pyrochlore Bi2Rh2O7: calculated and measured properties

Lattice constant a
- lab: 10.276 Å (295 K, neutron powder diffraction)
- calculated, r2SCAN: 10.29 Å